Calculated properties

rigid-ion Morse (force field) run on Li8SnO6 (R-3), -1% biaxial strain in the (10-10) plane finished: mean atomic volume = 8.8 Å^3/atom [expt.: unstrained Li8SnO6 (R-3): volume 8.77 Å³/atom (diffraction)]
PET-MAD-S 1.6 (machine-learned potential) run on Rb₂NaBiCl₆ (P4/mmm) finished: bulk modulus B = 22 GPa
DFT (PBE) run on CoSi (P63/mmc) (remark: doubtful: it includes the strain energy of another functional's geometry) finished: relative total energy (P213 phase taken as zero) = 243.4 meV atom⁻¹
MACE-MPA-0 (machine-learned potential) run on PbIn2O4 (Cc) finished: lowest zone-center optical phonon frequency (negative if imaginary) = 15.00 1/cm
PET-MAD-S 1.6 (machine-learned potential) run on LaAg₃Si₂ (P6/mmm) finished: formation enthalpy = -0.10 eV atom⁻¹
PET-OMAD-S (machine-learned potential) run on HfZr₂CN₂ (P3m1) finished: elastic constant C44 = 176.3 GPa
DFT (PBEsol) run on TiAlCu₂ (P4mm) (remark: without LO-TO splitting) finished: highest Γ-point phonon frequency = 310 1/cm
DFT (PBEsol) run on NiZnIn₂ (P-3m1) finished: N(EF) = 0.509 states/eV per atom, polycrystalline shear modulus in the Voigt-Reuss-Hill approximation = 24.10 GPa, isotropic Young's modulus in the Voigt–Reuss–Hill (VRH) scheme = 65.48 GPa, elastic constant C11 = 107.5 GPa, elastic constant C12 = 52.28 GPa, elastic constant C13 = 58.50 GPa
DFT (PBEsol) run on Ru₃Pt (Pmm2), +1.6% axial strain in the [010] direction finished: lattice parameter along the a axis = 2.703 angstrom, b-axis lattice constant = 4.372 angstrom, cell parameter along the c axis = 4.680 angstrom, density = 14.96 g/cm³, average nearest-neighbor distance ⟨dNN⟩ = 2.670 angstrom, minimum first-shell distance around Ru = 2.663 angstrom
SCAN run on GeSiO₄ (R-3m) (remark: doubtful: it includes the strain energy of another functional's geometry) finished: formation enthalpy = -2.28 eV atom⁻¹
MACE-MPA-0 (machine-learned potential) run on AlSb (Immm) finished: formation enthalpy = 0.07 eV atom⁻¹ [expt.: AlSb (sphalerite, F-43m): formation enthalpy -12.44 kcal/mol, or -0.2697 eV/atom (298 K, extrapolated from 800 K with constant ΔCp, solid-electrolyte emf)]
HSE06@PBE run on Zr₂SnPtSe₈, 2D form, uniaxial strain of +1.6% parallel to the shortest primitive vector (remark: doubtful: the k-points may have missed a band edge, or a crossing of bands) finished: theoretical energy band gap = 0.94 eV
PET-OMat-S (machine-learned potential) run on Ga₃Al₃As₅P (P3m1) finished: mean atomic volume = 23.2 Å^3/atom
r2SCAN meta-GGA run on RhCo (Pm-3m) (remark: doubtful: it includes the strain energy of another functional's geometry) finished: formation enthalpy = -0.02 eV atom⁻¹
DFT-LDA run on Re₂S₃Se, 2D form, cell parameters taken from W₂S₃Se finished: average DOS within approximately ±0.2 eV of the Fermi level = 0.328 states/eV per atom
DFT (PBEsol) run on MgCdHgS₃ (P3m1) finished: lowest zone-center optical phonon frequency (negative if imaginary) = 28.29 1/cm
r2SCAN+D3(BJ) run on TaW₂MoS₈ (Pmm2), applied [100]–[001] shear of +6.75% finished: average DOS within approximately ±0.4 eV of the Fermi level = 0.204 states/eV per atom, E_strain = 22.75 meV atom⁻¹, shear stress τ = 5.878 GPa
HSE06@PBE run on orthorhombic ZnSiN₂ (Pna2₁), +3% axial strain in the [010] direction finished: theoretical energy band gap = 4.44 eV
PBE+D3(BJ) run on 2H-WSSe, ε_biax = -2% in the (0001) plane finished: low-frequency dielectric constant = 12.6
vdW-DF2 run on IrCo (R-3m) (remark: not the ground state) finished: magnetization M = 0.85 μB/atom
WC run on cubic ZnTe, ε_biax = -1% in the (001) plane finished: mean atomic volume = 27.8 Å^3/atom [expt.: unstrained ZnTe (F-43m): volume 28.22 Å³/atom (diffraction)]
PET-OMat-S (machine-learned potential) run on PdP₂ (C2/c), ε_biax = +1.5% in the (001) plane finished: lowest zone-center optical phonon frequency (negative if imaginary) = 128.4 1/cm
DFT (PBE) run on Sr₂TiTaO₆ (P4/mmm), applied [110]–[001] shear of +2.25% finished: average DOS within approximately ±0.2 eV of the Fermi level = 0.221 states/eV per atom, E_strain = 1.660 meV atom⁻¹, shear stress τ = 1.846 GPa
SevenNet-0 (machine-learned potential) run on LiGaS2 (R3m) finished: polycrystalline shear modulus in the Voigt-Reuss-Hill approximation = 14.15 GPa, isotropic Young's modulus in the Voigt–Reuss–Hill (VRH) scheme = 36.30 GPa, elastic constant C11 = 62.77 GPa, elastic constant C12 = 30.96 GPa, elastic constant C13 = 9.08 GPa, elastic constant C33 = 40.88 GPa
TPSS run on ScPb2TaO6 (Amm2) finished: mean atomic volume = 13.8 Å^3/atom
rVV10 run on GeSe, 2D form, cell parameters taken from GeS (remark: doubtful: it relaxed to a cell whose proportions differ from the given one's by over 8%) finished: theoretical lowest direct bandgap = 1.228 eV
rev-vdW-DF2 run on SnGe₃Se₂S₂ (Pm) finished: effective mass of electrons = 0.23 m₀
DFT (PBE) run on CdTe (Fm-3m), cell parameters taken from YbTe finished: average DOS within approximately ±0.2 eV of the Fermi level = 0.484 states/eV per atom, mean Fermi velocity ⟨vF⟩ = 4.743 10⁵ m/s
MACE-MPA-0 (machine-learned potential) run on Ag₂CuSn (I-4m2) finished: mean atomic volume = 17.8 Å^3/atom
PBE+D3 run on AlGaP₂ (P4/mmm) finished: bulk modulus B = 98 GPa
PBE+D3(BJ) run on Nb₂WMoS₈ (Cm), -4.5% axial strain in the [001] direction finished: E_strain = 24.02 meV atom⁻¹, uniaxial stress σ (positive in tension) = -9.491 GPa
vdW-DF run on γ-AlH₃, -1% axial strain in the [100] direction finished: E_strain = 0.228 meV atom⁻¹, uniaxial stress σ (positive in tension) = -0.722 GPa